Simulation summary

formula  space group  system  theory  remark  result  experiment
AlCuNb₂  Pmmm, orthorhombic  -  DFT (LDA)  doubtful: it includes the strain energy of another functional's geometry  enthalpy of formation -0.11 eV per atom  -
ordered MoS₀.₅Se₁.₅  P3m1, trigonal  -0.75% biaxial strain in the (0001) plane  PBE+D3(BJ)  -  lattice strain perpendicular to the (0001) planes 0.289 %  -
Co₂Cu  I4/mcm, tetragonal  -  SCAN  -  density of electronic states g(E) within roughly 0.2 eV on either side of the Fermi level 0.763 states/eV per atom; electron spin polarization in an energy window around E_F -62.46 %; maximum site-projected spin moment 1.927 μ_B  -
ReCl6  R-3  -  DFT (LDA)  -  magnetic moment per atom 0.00 μ_B/atom  -
B1 CV  -  at 12 GPa  GFN1-xTB (tight binding)  -  mean atomic volume 8.3 Å³/atom  CV (Fm-3m) at ambient pressure: volume = 9.14 Å³/atom (diffraction)
Se₄SnV  -  nanosheet, +1% uniaxial strain along a shortest lattice vector  DFT (LDA)  -  magnetic moment per atom 0.00 μ_B/atom  -
PbSb2Te4  -  sheet  HSEsol  -  computed smallest valence-to-conduction band gap at the same k-point 1.252 eV  -
C₃HfVW  P-3m1, trigonal  P-3m1 order with 33% unlike pairs  r²SCAN+SOC  -  density of electronic states g(E) within roughly 0.4 eV on either side of the Fermi level 0.445 states/eV per atom  -
RuPtPdNi  Pmmm  +3% shear strain between [001] and [010]  PET-OMAD-S (machine-learned potential)  -  strain energy per atom 5.002 meV per atom; stress in shear 3.974 GPa  -
Ba2MgTe3  P-6  -  DFT-PBE  -  computed smallest valence-to-conduction band gap at the same k-point 1.140 eV  -
PdPtSe2  P-3m1  -  MACE-MPA-0 (machine-learned potential)  -  elastic stiffness constant C11 125.4 GPa; elastic stiffness constant C12 138.6 GPa; elastic stiffness constant C13 99.45 GPa; elastic stiffness constant C33 189.7 GPa; elastic stiffness constant C44 -4.38 GPa  -
Ge2Si  Cmcm  -  GFN1-xTB (tight binding)  -  B_0 74 GPa  -
ordered Ba₀.₅Ca₀.₅Mg₂Bi₂  P2/m, monoclinic  -  PET-OMat-S (machine-learned potential)  without LO-TO splitting  top zone-centre optical mode 236 1/cm  -
CuAu-ordered Ga2AsSb  P-4m2  -  DFT-PBEsol  -  B_0 60 GPa  -
beta-CrO₄P  Cmcm, orthorhombic  -3% biaxial strain in the (001) plane  DFT-PBEsol  not the ground state  mean atomic volume 9.9 Å³/atom  unstrained CrO4P (Imma): volume = 11.74 Å³/atom (diffraction)
ordered Mg₀.₅Zn₀.₅O  P-6m2, hexagonal  +1.6% uniaxial strain along [0001], other dimensions held  DFT-PBEsol  -  computed smallest valence-to-conduction band gap at the same k-point 1.847 eV  Mg0.5Zn0.5O (alloy, P63mc): band gap = 4.5 eV (film)
Sb2Te3  -  sheet, -0.5% biaxial strain in its plane  PBE+D3(BJ)  -  E_vac − E_VBM 4.85 eV  -
HfNiSi₄  P2/c, monoclinic  -  DFT (LDA)  -  density of electronic states g(E) within roughly 0.4 eV on either side of the Fermi level 0.320 states/eV per atom  -
AsGaInN  P3m1, trigonal  +1% biaxial strain in the (0001) plane  DFT-PBEsol  -  unit cell dimension a 3.794 Å; lattice parameter c 18.39 Å; density 5.941 g/cm³; mean nearest-neighbour distance 2.204 Å; minimum distance from Ga to its nearest neighbors 1.918 Å; maximum distance from Ga to its first-shell neighbors 2.444 Å  -
In2AlPSb2  P3m1  at 2 GPa  PW91  -  computed bandgap energy 0.00 eV  -
LiSbSe₂  Pmmn, orthorhombic  -  r²SCAN+rVV10  doubtful: it includes the strain energy of another functional's geometry  E − E(I41/amd ordering) 8.797 meV per atom  -
ordered AlSb₀.₂₅As₀.₇₅  P-43m, cubic  -  DFT-PBEsol  -  computed bandgap energy 0.64 eV  -
BiCoMn₂O₆  Cmc2₁, orthorhombic  -  PBE+U  -  unit cell dimension a 8.073 Å; lattice parameter b 10.98 Å; lattice parameter c 5.710 Å  -
CaMg₇Sn₄  P-43m, cubic  -  PET-OMAD-S+D3(BJ) (machine-learned potential)  -  G_H 22.99 GPa; Hill Young's modulus E_H 58.91 GPa; elastic stiffness constant C11 72.68 GPa; elastic stiffness constant C12 30.89 GPa; elastic stiffness constant C44 24.51 GPa  -